Calculated properties

crystal, space group, case, method, result, observed
orthorhombic RuCoNiSi₆, #44, -, LAK, density of states within about 0.2 eV of the Fermi level 0.303 states/eV per atom, -
trigonal CdZnSeTe, #156, (0001) in-plane biaxial strain of -0.5%, Stillinger-Weber (force field), volume 27.7 Å³ per atom, -
rhombohedral SnZnSe₂, #166, -, PET-MAD-S 1.6 (machine-learned potential), lowest optical phonon at the zone centre (negative if imaginary) -61.98 cm⁻¹, -
A15 Nb₃Rh, -, (001) in-plane biaxial strain of +1.6%, PBEsol, density 9.312 g/cm³; mean distance to the nearest neighbour 2.639 Å; shortest distance from Nb to its first shell of neighbours 2.530 Å; longest distance from Nb to its first shell of neighbours 3.164 Å; strain normal to the (001) plane -0.901 %, -
rhombohedral TiMo₂Ni₉, #160, [0001] axis strained uniaxially by -0.5%, PET-OMat-S (machine-learned potential), "energy relative to the unstrained cell 0.252 meV/atom; uniaxial stress, positive in tension -1.349 GPa", -
tetragonal WFePtNi, #99, -, PBEsol, calculated band gap 0.00 eV, -
ReSTe, P-6m2, at 8 GPa, PBE, density of states within about 0.2 eV of the Fermi level 0.722 states/eV per atom; spin polarisation near the Fermi level 14.11 %; largest spin moment on one atom 0.353 μB, -
tetragonal Sr₂TiNbO₆, #123, "under biaxial strain of +3% in the (001) plane, other dimensions fixed", revTPSS, density of states within about 0.2 eV of the Fermi level 0.232 states/eV per atom, -
trigonal Nb₂MoCN₂, #156, -, PBEsol, volume 10.5 Å³ per atom, -
rhombohedral Zn₃InScO₆, #160, [112̄0] axis strained uniaxially by +2%, PET-OMAD-S (machine-learned potential), volume 12.5 Å³ per atom, -
Zr₂InC MAX phase, -, (0001) in-plane biaxial strain of +2%, rSCAN, calculated band gap 0.00 eV, -
BP, P63/mmc, -, rev-vdW-DF2, shear modulus (Hill average) 48.71 GPa; Young's modulus (Hill average) 119.5 GPa; energy relative to the P-6m2 structure -3.42 meV/atom; Poisson's ratio (Hill average) 0.227, "BP (F-43m): shear modulus 136 GPa, Young's modulus 362 GPa (polycrystal, nanoindentation), Poisson's ratio 0.19"